How well do first-principles methods describe MnPt5P (P4/mmm)?

Lattice constant a
- calculated, GGA-PBEsol: 3.892 Å
- calculated, r²SCAN: 3.909 Å
- expt.: 3.891 Å (layered tetragonal, 296 K, single crystal X-ray diffraction)
- expt.: 3.897 Å (single crystal, 300 K, single-crystal XRD)
- expt.: 3.896 Å (anti-CeCoIn5-type tetragonal, XRD)

Net moment
- calculated, HISS: 0.719 μB/atom
- calculated, GGA-PBEsol: 0.642 μB/atom
- calculated, BEEF-vdW: 0.649 μB/atom
- calculated, r²SCAN: 0.674 μB/atom
- calculated, HSE: 0.697 μB/atom
- calculated, LDA: 0.631 μB/atom
- expt.: 0.6414 μB (saturation moment per atom, layered tetragonal, single crystal, in a saturating field, 2 K, magnetisation)

Lattice constant c
- calculated, r²SCAN: 6.935 Å
- calculated, GGA-PBEsol: 6.847 Å
- expt.: 6.921 Å (layered tetragonal, 296 K, single crystal X-ray diffraction)
- expt.: 6.931 Å (anti-CeCoIn5-type tetragonal, XRD)
- expt.: 6.932 Å (single crystal, 300 K, single-crystal XRD)